At the PBEsol level, monoclinic HfSnTe4 (space group C2/m) (remark: doubtful: it includes the strain energy of another functional's geometry) shows a formation energy of -0.43 eV/atom.
At the RPA@r2SCAN level, trigonal NaIrTe2 (space group P-3m1) shows a formation energy of -0.60 eV/atom.
According to SevenNet-l3i5 (machine-learned potential), orthorhombic NbWMo4 (space group Cmmm) has a formation energy of -0.08 eV/atom.
At the LDA level, trigonal YMgRh2Ge2 (space group P-3m1) shows a formation energy of -0.82 eV/atom.
At the HSE06 level, rhombohedral Cd4SnTe5 (space group R3m) shows a formation energy of -0.47 eV/atom.
At the PET-OMat-S (machine-learned potential) level, orthorhombic MnAlGe (space group Pnma) shows a formation energy of -0.16 eV/atom.
At the rVV10 level, rhombohedral Pd2PtSe6 (space group R-3) shows a formation energy of -0.29 eV/atom.
At the PET-OMAD-S+D3(BJ) (machine-learned potential) level, monoclinic TlMgInI2Br4 (space group C2) shows a formation energy of -1.17 eV/atom.
According to PET-OMAD-S (machine-learned potential), IrCuZn4 (space group P4/mmm) has a formation energy of 0.10 eV/atom.
At the BEEF-vdW level, trigonal CaMgRh2Ge2 (space group P-3m1) shows a formation energy of -0.66 eV/atom.
At the vdW-DF3-opt1 level, trigonal BeZn5S3Te3 (space group P3m1) shows a formation energy of -0.59 eV/atom.
At the SevenNet-0 (machine-learned potential) level, tetragonal SrCaSi (space group P4_2/mmc) shows a formation energy of -0.38 eV/atom.
According to LDA, HgCPN (space group P21/m) (remark: doubtful: it includes the strain energy of another functional's geometry) has a formation energy of 0.35 eV/atom.
At the HSE06 level, tetragonal Ca4GeSe5 (space group I4) shows a formation energy of -1.78 eV/atom.
According to LDA, CoPt5 (space group P4/mmm) (remark: doubtful: it includes the strain energy of another functional's geometry) has a formation energy of -0.01 eV/atom.
According to r2SCAN+rVV10, rhombohedral Pb3HgSe3Te (space group R3m) has a formation energy of -0.47 eV/atom.
At the LDA level, rhombohedral ZnAlInTiO6 (space group R3) shows a formation energy of -2.59 eV/atom.
According to HSE06+D3(BJ), Lu3H3I2ClBr3 (space group Cm) has a formation energy of -1.75 eV/atom.
At the PET-MAD-S 1.6 (machine-learned potential) level, rhombohedral KLaTe2 (space group R-3m) shows a formation energy of -1.80 eV/atom.
At the AM05 level, tetragonal La2AuSb (space group P4/mmm) shows a formation energy of -0.86 eV/atom.
According to PBEsol, rhombohedral Ga2O3 (space group R3m) has a formation energy of -1.87 eV/atom. Experimentally, Ga2O3 (β, monoclinic, C2/m) has a formation enthalpy of -1089.1 kJ/mol.
At the SevenNet-l3i5 (machine-learned potential) level, rhombohedral Nb2Mn3Si (space group R-3m) shows a formation energy of -0.43 eV/atom.
At the LDA level, Mn2GeSe4 (space group I-42m) shows a formation energy of -0.27 eV/atom.
According to PBEsol, cubic SrGeF6 (space group Fm-3m) has a formation energy of -3.08 eV/atom.
At the PBEsol level, tetragonal Ba2SrIn (space group P4mm) shows a formation energy of -0.22 eV/atom.
At the HSE06 level, tetragonal WMnAl (space group I4mm) shows a formation energy of 0.43 eV/atom.
At the LDA level, monoclinic ordered MgBr0.5I1.5 (space group Pm) shows a formation energy of -1.51 eV/atom.
At the rMS-RPBEl level, cubic Cu3AsSe4 (space group P-43m) shows a formation energy of -0.05 eV/atom. As measured, Cu3AsSe4 (I-42m) has a formation enthalpy of -146.3 kJ/mol (powder, 298 K, EMF).
At the HSE06 level, Al3NbO7 (space group Cmcm) shows a formation energy of -2.69 eV/atom.
According to rVV10, tetragonal Ti5SiMo2Ru4 (space group I4/mmm) (remark: doubtful: it includes the strain energy of another functional's geometry) has a formation energy of -0.51 eV/atom.
According to LDA, monoclinic Sn2Si3C3 (space group Pm) has a formation energy of 0.39 eV/atom.
According to SCAN+rVV10, rhombohedral La3BiO6 (space group R-3) has a formation energy of -3.15 eV/atom.